Computed values

Sn2Si3 (space group #119), neutral Sn_Si center (site 1 of 3), 30-atom supercell / HISS / calculated largest gap near EF 0.746 eV / calculated energy gap between occupied and unoccupied states 0.746 eV
Mg2SiO4 (space group Fd-3m), Bi substituting for Mg, 25% Bi / HSE06 hybrid DFT / calculated largest gap near EF 1.398 eV / calculated energy gap between occupied and unoccupied states 1.068 eV / cell spin magnetic moment 1 Bohr magnetons / highest spin moment of any atom 0.209 Bohr magnetons; vs measured: undoped Mg2SiO4 (forsterite, Pnma): band gap = 7.8 eV
trigonal silver fulminate (AgNCO) (space group #148), Sb_C center, substituted fraction x = 1/6 / HSE06 hybrid DFT (remark: doubtful: a hybrid seldom loses a moment, so this one has probably kept a false state from its start) / calculated largest gap near EF 1.065 eV / calculated energy gap between occupied and unoccupied states 0.000 eV / cell spin magnetic moment 0.000 Bohr magnetons / highest spin moment of any atom 0.001 Bohr magnetons
Ga3AlN4 (space group #156), C_N center (site 8 of 8), 4.17% C substitution / r2SCAN meta-GGA (remark: doubtful: the moment doesn't fit the electron count, so bands are partly filled on this k-mesh) / calculated largest gap near EF 2.430 eV / calculated energy gap between occupied and unoccupied states 0.000 eV; vs measured: Al0.25Ga0.75N (alloy, amorphous): optical gap = 4.1 eV (film, from transmission cutoff near 300 nm, UV-visible transmission)
hexagonal zinc telluride (space group #186), Ta_Zn center, substituted fraction x = 1/18 / r2SCAN meta-GGA / calculated largest gap near EF 0.692 eV / calculated energy gap between occupied and unoccupied states 0.000 eV; vs measured: ZnTe (P63mc): band gap = 2.3 eV (nanostructure, micro-photoluminescence of single nanowires at room temperature)
tellurium trioxide (space group #182), Nb_Te center, substituted fraction x = 1/12 / HSE06 hybrid DFT (remark: doubtful: the cells may be in different spin or electronic states, so their differences needn't come from the stated change) / calculated largest gap near EF 1.476 eV / calculated energy gap between occupied and unoccupied states 0.304 eV; vs measured: undoped TeO3 (VF3-type rhombohedral (phase I, beta-TeO3), R-3c): band gap = 3.25 eV (powder)
zinc-blende gallium antimonide / sX-LDA / calculated largest gap near EF 0.434 eV / calculated energy gap between occupied and unoccupied states 0.434 eV; vs measured: band gap = 0.7 eV (zincblende, 300 K)
Cd4Zn4Se7Te (space group #156) / HSEsol / calculated largest gap near EF 0.582 eV / calculated energy gap between occupied and unoccupied states 0.582 eV
Sc2ZnSnN4 (space group #6), Cd_Zn center, substituted fraction x = 1/4 / HSE06 hybrid DFT / calculated largest gap near EF 1.935 eV / calculated energy gap between occupied and unoccupied states 1.935 eV
scheelite-type YVO4 (space group I41/a), Er substituting for Y, 1 in 8 / GGA-PBEsol / calculated largest gap near EF 1.532 eV / calculated energy gap between occupied and unoccupied states 0.686 eV; vs measured: undoped YVO4 (zircon, I41/amd): band gap = 3.8 eV (single crystal, optical absorption and reflectance)
K2TaNbO6 (space group #8), Ti_Nb center, substituted fraction x = 1/4 / N12 (remark: doubtful: the moment doesn't fit the electron count, so bands are partly filled on this k-mesh) / calculated largest gap near EF 2.081 eV / calculated energy gap between occupied and unoccupied states 0.000 eV; vs measured: undoped KTa0.5Nb0.5O3 (alloy): band gap = 3.6 eV
AgBC4N4 (space group P-43m), Zn substituting for Ag, 14.3% Zn / r2SCAN meta-GGA / calculated largest gap near EF 4.081 eV / calculated energy gap between occupied and unoccupied states 0.000 eV